Computed values

1. HfTa2Ge6 in C222, -2% biaxial strain in the (100) plane: DFT-r2SCAN density of states within about 0.2 eV of the Fermi energy 0.236 states/eV per atom, strain energy per atom 17.54 meV atom⁻¹, mean in-plane stress σ<sub>∥</sub> (positive = tensile) -8.680 GPa
2. FeSeS in Pmn21: PET-OMAD-S (machine-learned potential) mean atomic volume 14 Å³/atom
3. InB<sub>3</sub>N<sub>4</sub> in P-6m2, no. 187: PBE+D3(BJ) mean atomic volume 12 Å³/atom
4. Ca3GeN in Pm-3m: DFT-PBEsol calculated bandgap energy 0.0 eV
5. cubic barium zirconate, +1% [111] uniaxial strain: DFT-PBE calculated minimum direct energy gap 3.322 eV [observed: unstrained BaZrO3 (cubic perovskite, Pm-3m): smallest direct gap = 4.89 eV (UV-visible transmittance)]
6. gamma′-TiNi<sub>3</sub>: SevenNet-l3i5 (machine-learned potential) longitudinal wave velocity of the polycrystalline aggregate 6.372 km/s, shear sound speed (polycrystalline) 3.046 km/s, Debye temperature from elastic wave velocities 449.0 K
7. high quartz (silica), +2% [11-20] uniaxial strain: Vashishta (force field) mean atomic volume 13 Å³/atom [observed: unstrained SiO2 (P6222): volume = 13.23 Å³/atom (diffraction)]
8. Pt<sub>4</sub>S<sub>3</sub>Se<sub>5</sub> in P3m1, no. 156, -2.4% isotropic strain within the (0001) plane: PBE+D3(BJ) strain along the (0001) plane normal 4.065 %